Ba2HfPbO6 (I4/m) | GGA-PBEsol | CBM effective mass 0.39 m₀
Li2BaTa2O7 (I4/mmm), uniaxially strained by -0.75% along [110] | r²SCAN | energy difference ΔE with respect to the unstrained lattice 0.609 meV/atom | σ (uniaxial, tension positive) -2.019 GPa
ordered Cd2Bi3I0.5Cl0.5 (C2) | r²SCAN | volume 36 Å^3/atom
hexagonal Pd2Ge (P-62m), +1.5% biaxial strain in the (10-10) plane | GGA-PBEsol | unit-cell edge length c 3.494 Å | ρ_calc 10.60 g/cm3 | average nearest-neighbour interatomic distance 2.513 Å | shortest Ge–X distance (X in the first shell) 2.456 Å | maximum first-shell bond length around germanium 2.752 Å | lattice strain Δd/d_0 of the (10-10) planes -1.870 %; vs measured: unstrained Pd2Ge (Fe2P type, P-62m): a = 6.712, c = 3.408 Å, density 10.69 g/cm³ (X-ray density)
Pb3Zr2TiO9 (Cm) | GGA-PBE | volume 14 Å^3/atom
ordered Sc0.4In0.2Al0.4N (R-3m) | PET-MAD-S 1.6 (machine-learned potential) (remark: without LO-TO splitting) | highest Γ-point phonon frequency 728 1/cm
ordered Ta1.5Nb0.5CrN3 (Pm), ferromagnetically ordered | r²SCAN (remark: doubtful: it includes the strain energy of another functional's geometry) | formation enthalpy -0.9 eV atom⁻¹
Ba2ScVN4 (P4mm), -3.6% (100) biaxial strain | GGA-PBE | volume 16 Å^3/atom
Co2Ag (I4/mmm), -1.2% (001) biaxial strain | GGA-PBEsol | cell length a 2.638 Å | unit-cell edge length c 10.77 Å | ρ_calc 10.01 g/cm3 | average nearest-neighbour interatomic distance 2.435 Å | shortest Co–X distance (X in the first shell) 2.334 Å | maximum first-shell bond length around cobalt 2.334 Å
SnOS (P4/nmm) | GGA-PBEsol | min. optical phonon freq. at Γ (imag. as negative) -69.94 1/cm
TiGeSi (F222), +0.5% biaxial strain in the (001) plane | GGA-PBEsol | volume 15 Å^3/atom
CdZrO3 (R3c), +1.5% uniaxial strain along [1-100] | MACE-MPA-0 (machine-learned potential) | volume 14 Å^3/atom
ordered W0.5Mo0.5Te2, two-dimensional crystal, ε = +2% along the shortest lattice translation, zero transverse strain | r²SCAN | VBM depth below vacuum 4.9 eV
ordered Mg0.5Zn0.5O (P3m1), uniaxially strained by +3.6% along [0001] | GGA-PBE | average transverse strain -1.007 %
ThCr2Si2-type BaFe2As2, uniaxially strained by +3% along [110] | GGA-PBE (remark: doubtful) | cell length a 4.023 Å | unit-cell edge length c 12.37 Å | ρ_calc 6.621 g/cm3 | average nearest-neighbour interatomic distance 2.542 Å | shortest As–X distance (X in the first shell) 2.329 Å | maximum first-shell bond length around arsenic 2.329 Å; vs measured: unstrained BaFe2As2 (I4/mmm): a = 3.963 Å
NaCl-type InAs | GGA-PBE | DOS near E_F (about ±0.2 eV) 0.607 states/eV per atom | average Fermi velocity 8.019 10⁵ m/s | shear modulus (VRH average) 25.11 GPa | Young's modulus E in the Hill approximation 66.34 GPa | energy relative to zinc blende 195.8 meV/atom | Poisson's ratio (Voigt–Reuss–Hill average) 0.321; vs measured: InAs (F-43m): shear modulus 29.5 GPa (isotropic average of measured elastic constants), Young's modulus 74 GPa, Poisson's ratio 0.282 (isotropic average of measured elastic constants)
rhombohedral Sb (R-3m), +1.5% (0001) biaxial strain | WC (remark: doubtful) | DOS near E_F (about ±0.2 eV) 0.074 states/eV per atom
cubic SrSnO3 (Pm-3m) | DFT-LDA | B_0 174 GPa
LiAg2Pb (Fm-3m) | r²SCAN | formation enthalpy -0.1 eV atom⁻¹
YAg3B (Pm-3m) | DFT-LDA | DOS near E_F (about ±0.2 eV) 0.391 states/eV per atom
HfMn6Sn6 (P6/mmm), +1.5% biaxial strain in (0001), no Poisson relaxation | WC | net magnetization 1.1 Bohr magnetons per atom
Be2ZnF6 (C222), +1.6% (001) biaxial strain | GGA-PBEsol | CBM effective mass 0.79 m₀
Pd2GeSi (P21/m) | PET-OMat-S (machine-learned potential) | min. optical phonon freq. at Γ (imag. as negative) 83.71 1/cm
ordered Ga1.5Al0.5O3 (Cm), [100], [010] shear strain component = +1.5% | GFN1-xTB (tight binding) | energy difference ΔE with respect to the unstrained lattice 0.600 meV/atom | shearing stress 1.164 GPa
1T-HfSe2 (P-3m1), +3.6% shear strain between [11-20] and [0001] | r2SCAN+rVV10 (remark: doubtful) | CBM effective mass 0.43 m₀
ordered Sn0.25Ge0.75O2 (C2/m) | mBJ | CBM effective mass 0.30 m₀
CaBe2Ge2-type LaIr2Si2 | PET-MAD-S 1.6 (machine-learned potential) | volume 18 Å^3/atom; vs measured: LaIr2Si2 (I4/mmm): volume 17.18 Å³/atom (diffraction)
Au2AgSn (Fm-3m) | GGA-PBEsol | volume 19 Å^3/atom
ZrSiC2 (P3m1) | PET-OMat-S (machine-learned potential) (remark: without LO-TO splitting) | highest Γ-point phonon frequency 781 1/cm
Pb2BiTaO6 (P4/mmm) | LAK (remark: doubtful: it includes the strain energy of another functional's geometry) | formation enthalpy -1.7 eV atom⁻¹
ordered MoSe1.5Te0.5 (P3m1), +2.4% biaxial strain in (0001), no Poisson relaxation | PET-OMAD-S+D3(BJ) (machine-learned potential) | energy difference ΔE with respect to the unstrained lattice 15.77 meV/atom | average in-plane stress (tensile positive) 5.074 GPa
Rb2HgF4 (I4/mmm), pressurized to 2 GPa | PBE+D4 | hole effective mass m_h* harmonically averaged over directions 0.795 m₀